Formula  Space group  System  Theory  Volume [Å³/atom]  experimental value
monoclinic AgCd<sub>2</sub>AlO<sub>4</sub>  P2/m, No. 10  -  PBE  12.5  -
B20 cobalt monosilicide  -  at 12 GPa  RPBE  10.6  -
trigonal Hf<sub>8</sub>Al<sub>4</sub>CN<sub>3</sub>  P-3m1, No. 164  -  PET-OMat-S (machine-learned potential)  16.1  -
rhombohedral Ti<sub>2</sub>Ni<sub>2</sub>AlP  R3m, No. 160  -  LDA  13.7  -
trigonal ordered CdSe<sub>0.5</sub>Te<sub>0.5</sub>  P3m1, No. 156  -  PBE  33.1  -
HfCo3Al2  P6/mmm  -  MACE-MPA-0 (machine-learned potential)  13.6  -
PtNi6CuAl8  Pmmm  -  LDA  11.9  -
cubic TlO<sub>4</sub>Cl  F-43m, No. 216  +3% (001) biaxial strain  PET-OMAD-S (machine-learned potential)  18.5  unstrained TlO4Cl (F-43m): volume 18.36 Å³/atom (diffraction)
trigonal In<sub>2</sub>AlPAs<sub>2</sub>  P3m1, No. 156  -  MACE-MPA-0 (machine-learned potential)  26.4  -
orthorhombic Cs<sub>3</sub>NiPb<sub>4</sub>  Cmcm, No. 63  -  PBE  41.4  -
trigonal YGa<sub>2</sub>N<sub>3</sub>  P-3m1, No. 164  -  PBEsol  11.0  -
monoclinic Ge<sub>6</sub>SiC<sub>5</sub>  Cm, No. 8  -  PET-OMAD-S (machine-learned potential)  13.4  -
GdAgSSe  I41md  -  PBEsol  22.7  -
tetragonal ordered Ge<sub>0.75</sub>Si<sub>0.25</sub>  P-4m2, No. 115  -1% (100) biaxial strain  Tersoff (force field)  21.6  -
AlN  P63/mmc  started as NiAs type  MACE-MPA-0 (machine-learned potential)  8.4  AlN (P63mc): volume 10.43 Å³/atom (diffraction)
Ga2AlInAsBi3  Cm  -  PBEsol  30.7  -